Q: What does MACE-MPA-0 (machine-learned potential) give for BaSbPO2 in P4/mmm (remark: without LO-TO splitting)?
A: The highest zone-center phonon is 263 cm-1.

Q: What does MACE-MPA-0 (machine-learned potential) give for Pb1 Te3 Zr1 in No. 99 (remark: doubtful: it relaxed to a cell whose proportions differ from the given one's by over 8%; without LO-TO splitting)?
A: The highest zone-center phonon is 214 cm-1.

Task: estimate the PBEsol result for AlBAs2 in P-4m2 (remark: without LO-TO splitting).
Answer: highest zone-center phonon 604 cm-1

Q: What does PBE give for rock-salt CdS in No. 225 (remark: without LO-TO splitting)?
A: The highest zone-center phonon is 120 cm-1.
In the lab, CdS (F-43m) shows a highest zone-centre phonon of 246 cm⁻¹ (film, 4.1 nm, 100 K, in situ resonant Raman).